DFT results

With SevenNet-l3i5 (machine-learned potential), we obtain for CdSr$_2$O$_3$ (Imm2, orthorhombic) ((001) biaxial strain, ε = +2.4%) (remark: without LO-TO splitting) a top optical phonon of 405 cm⁻¹.
Calculations on In3Cr2NiO6 (C2/m) with r2SCAN+rVV10 (remark: not the ground state) yield an energy of formation of -1.64 eV per atom.
Calculations on In$_7$Au$_4$Sb (P$\bar{4}$3m, cubic) with HSE06 yield a lowest optical phonon at the zone centre (negative if imaginary) of 50.11 cm⁻¹.
With PBEsol, we obtain for In5GaSb6 (P3m1) an elastic constant C44 of 16.86 GPa, a Poisson's ratio (Hill average) of 0.295, a Vickers hardness (empirical estimate) of 3.100 GPa, a longitudinal speed of sound in a polycrystal of 3.531 km/s, a transverse speed of sound in a polycrystal of 1.905 km/s and an elastic Debye temperature of 196.2 K.
Calculations on CsRbSe (P4/nmm) (on the lattice of CsKSe) with sX-LDA yield a calculated smallest direct gap of 2.621 eV.
With PBEsol, we obtain for Ba$_2$Li$_2$PAs (P$\bar{6}$m2, hexagonal) a bulk modulus of 41 GPa.
Calculations on GaIn$_3$SbAs$_3$ (Amm2, orthorhombic) ((100) biaxial strain, ε = +2.4%) with SevenNet-0 (machine-learned potential) (remark: without LO-TO splitting) yield a top optical phonon of 185 cm⁻¹.
With HSE06+D3, we obtain for BeZnI3Br (P1) a calculated band gap of 4.62 eV.
With EAM (force field), we obtain for Cu$_3$AgNi (Imm2, orthorhombic) ((001) biaxial strain, ε = -1.5%) a volume of 13.1 Å³ per atom.
Calculations on CuKO (I4/mmm, tetragonal) with r2SCAN yield a volume of 19.5 Å³ per atom. In experiments on it, the volume is 19.82 Å³/atom (diffraction).
Calculations on InCu$_2$LaO$_4$ (P$\bar{3}$m1, trigonal) with HSE06 yield a calculated smallest direct gap of 2.377 eV.
With r2SCAN, we obtain for V$_2$S$_3$ (R$\bar{3}$c, rhombohedral) a calculated band gap of 0.00 eV.
With SCAN+rVV10, we obtain for TiSiC$_2$ (P$\bar{4}$m2, tetragonal) ([100] axis strained by +2.4%, remaining dimensions unchanged) a calculated band gap of 0.87 eV.
With vdW-DF-C09, we obtain for Bi$_2$In$_2$Se$_5$ (P$\bar{3}$m1, trigonal) a volume of 27.1 Å³ per atom.
Calculations on alpha-quartz GeO2 (P3121) (-1.5% biaxial strain in the (0001) plane) with r2SCAN+D3(BJ) yield a lowest optical phonon at the zone centre (negative if imaginary) of 130.4 cm⁻¹, a mean electronic relative permittivity of 3.023, a long-wavelength refractive index (mean over directions) of 1.739 and a birefringence (extraordinary less ordinary index) of 0.038. When unstrained GeO2 (P42/mnm) is measured, the electronic permittivity is 4.4 (along c). When unstrained GeO2 (hexagonal, P3121) is measured, the size of the birefringence is 0.04. When unstrained GeO2 (quartz, P3121) is measured, the refractive index is 1.735.
With MS-B86bl, we obtain for PdV$_6$Si (Pm$\bar{3}$, cubic) a density of states within about 0.2 eV of the Fermi level of 1.610 states/eV per atom.
With PET-MAD-S 1.6+D3(BJ) (machine-learned potential), we obtain for SiAsS (P-1) (-1.2% uniaxial strain along [100]) a volume of 23.0 Å³ per atom.
Calculations on Zn$_5$BeS$_4$Te$_2$ (P3m1, trigonal) with HSE12s yield a calculated band gap of 1.36 eV.
With HSE06, we obtain for Rb$_2$CsI$_3$ (P$\bar{3}$m1, trigonal) a volume of 54.2 Å³ per atom.
With PET-OMat-S (machine-learned potential), we obtain for Zn$_2$Ni$_4$ScYSr$_2$ (C222, orthorhombic) (remark: without LO-TO splitting) a top optical phonon of 213 cm⁻¹.
Calculations on SnSr$_2$ (Fm$\bar{3}$m, cubic) (at a pressure of 8 GPa) with HSE06 yield a calculated smallest direct gap of 0.615 eV.
With PBEsol, we obtain for wurtzite BeSe a mean lattice thermal conductivity at 300 K of 88.53 W/(m K), a lattice thermal conductivity across the c axis at 300 K of 89.75 W/(m K), a lattice thermal conductivity along the c axis at 300 K of 86.09 W/(m K) and a mean lattice thermal conductivity at 300 K with a single isotope of each element of 206.9 W/(m K).
With optB88-vdW, we obtain for CsRb2TaSe4 (I-42m) an energy of formation of -1.20 eV per atom.
With PBEsol0, we obtain for Pt$_4$ScY$_3$Sb$_4$ (P$\bar{4}$3m, cubic) a calculated band gap of 1.61 eV.